Simulation summary

Within DFT-PBEsol, CaMg$_2$As$_2$ (P$\bar{3}$m1) is found to have a volume of 22.9 A^3/atom. When it is measured, the volume is 23.26 Å³/atom (diffraction).
Within DFT (LDA), rock-salt CaSe (Fm-3m) (remark: without LO-TO splitting) is found to have a highest phonon wavenumber at q = 0 (without LO–TO splitting) of 192 1/cm. Measurements on CaSe (Fm-3m) find a highest zone-centre phonon of 168 cm⁻¹ (single crystal, infrared reflection).
Within DFT (r2SCAN), α-Zr (+2.4% axial strain in the [11$\bar{2}$0] direction) is found to have a volume of 23.7 A^3/atom. In the lab, unstrained Zr (P63/mmc) shows a volume of 23.28 Å³/atom (diffraction).
Within DFT (r2SCAN), CaCAs$_2$ (R$\bar{3}$m) is found to have a theoretical density of 2.789 g/cm^3, an average nearest-neighbor distance ⟨d$_{NN}$⟩ of 2.077 angstrom, an a of 4.759 angstrom, a lattice parameter c of 18.39 angstrom and a first-shell ⟨d⟩ at the As site of 1.754 angstrom.
β-Li$_3$N (P6$_3$/mmc) (-3% axial strain in the [1$\bar{1}$00] direction) was studied in DFT-PBEsol, where its volume equals 8.3 A^3/atom. In experiments on unstrained Li3N (P6/mmm), the volume is 11.36 Å³/atom (diffraction).
Within DFT (r2SCAN), cubic CsK$_2$Sb is found to have an E$_f$ of -0.57 eV per atom.
Within GW (G0W0@PBE), AlSb (F$\bar{4}$3m) is found to have a calculated band gap of 1.64 eV. As measured, it has a band gap of 1.65 eV (zincblende).
NaCl-type InTe was studied in PET-OMAD-S (machine-learned potential) (remark: without LO-TO splitting), where its highest phonon wavenumber at q = 0 (without LO–TO splitting) equals 88 1/cm.
NiAs-type VP was studied in DFT-PBEsol, where its E$_f$ equals -0.93 eV per atom. Measurements on VP (P63/mmc) find a formation enthalpy of -255.2 kJ/mol (298 K).
ordered W$_{0.5}$Mo$_{0.5}$ (P2$_1$/m) was studied in DFT (r2SCAN), where its volume equals 15.8 A^3/atom.
Within DFT-PBEsol, ordered GaP$_{0.75}$As$_{0.25}$ (P$\bar{4}$m2) is found to have a bulk modulus B of 81 GPa.
fcc Ir (-1.5% equibiaxial strain in (001)) was studied in MEAM (force field), where its volume equals 13.9 A^3/atom. As measured, unstrained Ir (Fm-3m) has a volume of 14.15 Å³/atom (diffraction).
CaMgGe$_2$O$_6$ (R$\bar{3}$) was studied in PET-OMAD-S (machine-learned potential), where its bulk modulus B equals 112 GPa.
Within DFT-PBEsol, CsCl-type MgPd (Pm-3m) (-1% biaxial strain in the (001) plane) is found to have a ρ$_{0λ}$ along c of 8.312 10⁻¹⁶ Ω m² and a mean biaxial stress (tension positive) of 1.498 GPa.
rock-salt CsF (Fm$\bar{3}$m) (at p = 6 GPa) was studied in DFT (LDA), where its calculated minimum direct energy gap equals 5.079 eV.
Within DFT-PBEsol, Mo$_3$Ti (Pm$\bar{3}$n) is found to have a ρ(300 K) of 40.0 μΩ cm.
Within DFT (LDA), BeZnSeTe (P3m1) (+0.75% equibiaxial strain in (0001)) is found to have a calculated minimum direct energy gap of 1.297 eV.
Within PET-MAD-S 1.6 (machine-learned potential), β-SiC (+1.6% axial strain in the [110] direction) is found to have a volume of 10.5 A^3/atom. When unstrained SiC (F-43m) is measured, the volume is 10.35 Å³/atom (diffraction).
AlBN$_2$ (P$\bar{4}$m2) (+3% equibiaxial strain in (001)) was studied in DFT (LDA), where its calculated minimum direct energy gap equals 2.749 eV.
Within r2SCAN+rVV10, LiCd$_2$P$_2$ (I4/mmm) (using the LiCu$_2$P$_2$ cell parameters) is found to have a DOS near E$_F$ (about ±0.2 eV) of 0.331 states/eV per atom.
ordered Sc$_{0.5}$In$_{0.5}$N (R$\bar{3}$m) was studied in DFT-PBEsol, where its θ$_D$^el equals 593.7 K.
KLaS2 (R-3m) (+3% biaxial strain in the (0001) plane) was studied in PET-OMAD-S (machine-learned potential), where its strain energy equals 10.20 meV/atom and its mean biaxial stress (tension positive) equals 1.729 GPa.
NiAl$_3$ (P$\bar{6}$m2) was studied in vdW-DF2, where its DOS near E$_F$ (about ±0.2 eV) equals 0.447 states/eV per atom.
Within DFT-PBE, Pd (Fm-3m) (at 5 GPa) is found to have a DOS near E$_F$ (about ±0.2 eV) of 2.196 states/eV per atom, a Fermi-surface average of v$_F$ of 2.821 10⁵ m/s, a free-carrier plasma energy averaged over all directions of 7.197 eV and a ρ$_{0λ}$ averaged over transport directions of 4.248 10⁻¹⁶ Ω m². Measurements on Pd (Fm-3m) at ambient pressure find a plasma energy of 5.67 eV (from infrared Drude fit, optical).
Within PET-OMAD-S (machine-learned potential), BAlP2 (P-4m2) is found to have a volume of 15.6 A^3/atom.
Within DFT-PBEsol, YScNi$_2$Bi$_2$ (P$\bar{4}$m2) is found to have a calculated band gap of 0.17 eV.
Within DFT (LDA), CsCl-type LaTl (Pm-3m) is found to have a calculated band gap of 0.00 eV.
Within LAK, NaYS$_2$ (R$\bar{3}$m) is found to have a volume of 22.9 A^3/atom. As measured, it has a volume of 22.49 Å³/atom (302 K, diffraction).
GaB$_2$P$_3$ (P3m1) was studied in DFT-PBEsol, where its volume equals 14.1 A^3/atom.
Within DFT (r2SCAN), nickeline (NiAs) is found to have a ρ$_{0λ}$ along c of 7.925 10⁻¹⁶ Ω m².
TlYS2 (R-3m) was studied in DFT (LDA), where its lowest optical phonon frequency at Γ (imaginary shown as negative) equals 53.76 1/cm.
Within DFT-PBE, bcc Nb is found to have a DOS near E$_F$ (about ±0.2 eV) of 1.536 states/eV per atom and a Fermi-surface average of v$_F$ of 5.534 10⁵ m/s.